DFT results

[r2SCAN] intermetallic ZrPtCu (I4mm): cell volume per atom = 16.5 Å^3/atom
[r2SCAN+rVV10] barium platinum uranium sulfide (Ba2PtUS6) (I4/m): cell volume per atom = 24.8 Å^3/atom
[r2SCAN] CaAg2In (P63/mmc): cell volume per atom = 22.7 Å^3/atom
[r2SCAN] intermetallic MgAl8 (I4/mmm): cell volume per atom = 16.5 Å^3/atom
[r2SCAN+rVV10] C5H4N2O3S2 (P-1): cell volume per atom = 10.7 Å^3/atom; vs experiment: volume 11.38 Å³/atom (293 K, diffraction)
[r2SCAN] dinickel phosphide (Ni2P) (Fm-3m): cell volume per atom = 11.7 Å^3/atom; vs experiment: Ni2P (P-62m): volume 11.17 Å³/atom (diffraction)
[r2SCAN+U] Ba8CaY3Cu12O24 (C2/m): cell volume per atom = 14.8 Å^3/atom
[r2SCAN+U] SrNiF5 (P212121): cell volume per atom = 12.5 Å^3/atom
[r2SCAN+rVV10] Ba3Sb4Se9 (P21/c): cell volume per atom = 30.6 Å^3/atom
[r2SCAN] intermetallic Pd5Au2Bi (I4/mmm): cell volume per atom = 16.6 Å^3/atom
[r2SCAN+rVV10] Y4GeSb2As (P2/m): cell volume per atom = 27.1 Å^3/atom
[r2SCAN] BaHg4 (I4/mmm): cell volume per atom = 28.7 Å^3/atom
[r2SCAN] intermetallic SmCd2 (P6/mmm): cell volume per atom = 25.1 Å^3/atom; vs experiment: SmCd2 (P-3m1): volume 24.75 Å³/atom (diffraction)
[r2SCAN] intermetallic PtCdSn (R-3m): cell volume per atom = 21.8 Å^3/atom
[r2SCAN+rVV10] lanthanum indium selenide (LaInSe2) (Amm2): cell volume per atom = 26.2 Å^3/atom
[r2SCAN] intermetallic Ag3Au6In (P21/m): cell volume per atom = 17.9 Å^3/atom
[r2SCAN] potassium rhodium hafnium sulfide (KRhHfS3) (P21/m): cell volume per atom = 22.4 Å^3/atom
[r2SCAN+rVV10] C20H20N2O8 (P-1): cell volume per atom = 9.1 Å^3/atom
[r2SCAN+rVV10] Rb2TiPoSe2 (C2/m): cell volume per atom = 37.1 Å^3/atom
[r2SCAN] intermetallic Ba6PdAu2 (P21/c): cell volume per atom = 44.5 Å^3/atom
[r2SCAN] Sc6CuSe2 (P-62m): cell volume per atom = 19.9 Å^3/atom
[r2SCAN] intermetallic Rh3PdPt3 (R-3): cell volume per atom = 14.7 Å^3/atom
[r2SCAN] calcium rhodium antimonide (Ca3Rh2Sb3) (Cmcm): cell volume per atom = 23.8 Å^3/atom
[r2SCAN] magnesium aluminum fluoride (Mg16Al12F) (Cm): cell volume per atom = 19.8 Å^3/atom
[r2SCAN] ordered Hf0.5Ti1.5Zn (P4/mmm): cell volume per atom = 16.9 Å^3/atom
[r2SCAN+U] Cu2FeAsO6 (P1): cell volume per atom = 9.8 Å^3/atom
[r2SCAN] FrLiNd2O4 (Cmcm): cell volume per atom = 17.2 Å^3/atom
[r2SCAN] Ti2SiC MAX phase: cell volume per atom = 12.9 Å^3/atom
[r2SCAN+rVV10] (HBr)2(Se2Br2) (P1): cell volume per atom = 28.2 Å^3/atom
[r2SCAN+rVV10] intermetallic Ca3Bi5 (I-4m2): cell volume per atom = 30.4 Å^3/atom
[r2SCAN+U] zinc cobalt plutonium oxide (ZnCoPu2O8) (Cmmm): cell volume per atom = 12.2 Å^3/atom
[r2SCAN+U] PbCd2Ni6Te3O18 (P63/m): cell volume per atom = 11.3 Å^3/atom